r²SCAN gives Cs4Au7Sn2 (R-3m) an orbital-resolved DOS at E_F for Au 5d (eV⁻¹ per Au atom) of 0.040, an orbital-resolved DOS at E_F for Sn 5s (eV⁻¹ per Sn atom) of 0.13 and an orbital-resolved DOS at E_F for Sn 5p (eV⁻¹ per Sn atom) of 0.35.
r²SCAN predicts that VNi₂Pt (I-4m2, No. 119) has a modulus of the V atomic spin moment with SO coupling of 0.56 μB.
r2SCAN+rVV10 predicts that C14H20Cl2N4O4 (P-1) has a mean net atomic charge of C from Bader analysis of 0.42 e, a mean net atomic charge of H from Bader analysis of 0.13 e, a mean net atomic charge of O from Bader analysis of -1.02 e, a mean net atomic charge of N from Bader analysis of -0.96 e and a mean net atomic charge of Cl from Bader analysis of -0.23 e.
r2SCAN+rVV10 predicts that PuI₄ (P-1, No. 2) has a mean net atomic charge of Pu from Bader analysis of 1.82 e and a mean net atomic charge of I from Bader analysis of -0.45 e.
r²SCAN predicts that Cu₂PtGa (Pmmn, No. 59) has an unscreened Drude plasma energy of 6.79 eV, a lowest bare plasma energy over all polarisations of 5.77 eV, a lowest plasmon energy of 15.31 eV, a localized surface plasmon resonance quality factor −ε_1/ε_2 at 633 nm of 0.70, a fraction of incident sunlight absorbed by an opaque specimen of 30 % and a luminous transmittance of a 10 nm thick film of 31 %.
r2SCAN with spin–orbit coupling predicts that C₈H₁₇B₁₀NO (P2₁, No. 4) has a valence-band spin splitting of 0.00 meV and a conduction band spin-splitting energy of 0.00 meV.
As measured, Cu3SbSe4 (I-42m) has a longitudinal speed of sound of 3.98 km/s (at room temperature, on a polycrystal of 96.6% density), a transverse speed of sound of 1.8 km/s (298 K, ultrasound), a mean speed of sound of 2.256 km/s (polycrystal, 96.6% dense, 295 K, from measured longitudinal and transverse sound velocities) and a Debye temperature of 238 K (polycrystal, 96.6% dense, from elastic constants, from sound velocities measured at room temperature). r²SCAN gives Cu₃SbSe₄ (I-42m, No. 121) a Pugh's ratio B/G of 2.76, a longitudinal sound velocity v_L of 4.10 km s⁻¹, a shear-wave speed c_s of 2.03 km s⁻¹, an average elastic wave velocity v_m of 2.28 km s⁻¹, a Debye temperature T_D of 240 K and an amorphous limit of the lattice thermal conductivity of 0.57 W m⁻¹ K⁻¹.
r2SCAN+rVV10 gives Ba3SmInS6 (R-3c) an occupation n_5p per Ba atom of 6.0, an occupied Ba 5p band centre relative to the VBM of -11.75 eV, an occupation n_5d per Sm atom of 1.8, an occupation n_5s per In atom of 0.9, an occupied In 5s band centre relative to the VBM of -5.89 eV and an occupation n_5p per In atom of 1.6.
In the lab, WSi2 (hexagonal, P6222) shows a band gap of 0.4 eV (film, from temperature dependence of resistivity, resistivity versus temperature). r²SCAN predicts that hexagonal WSi2 (P6222) has a calculated minimum direct energy gap of 0.83 eV and a calculated band gap with SOC of 0.10 eV.
r²SCAN gives Ca₃AgIn₃ (C2/m, No. 12) a d_NN(Ag–In) of 2.78 Å, a shortest In–In bond length of 2.99 Å, a d_NN(Ca–Ag) of 3.20 Å and a d_NN(Ca–In) of 3.27 Å.
r2SCAN+rVV10 gives EuSnI₄ (P2/m, No. 10) an occupation n_5p per I atom of 5.2 and an occupied I 5p band centre relative to the VBM of -3.78 eV.
r2SCAN+rVV10 shifted to the HSE06 gap gives CdPdH2F8 (C2/m) a refractive index n along [010] at λ = 589 nm of 1.59, a refractive index at 589 nm for light polarized at 7° to a of 1.64 and a refractive index n for 589 nm light polarised almost normal to the a–b plane of 1.72.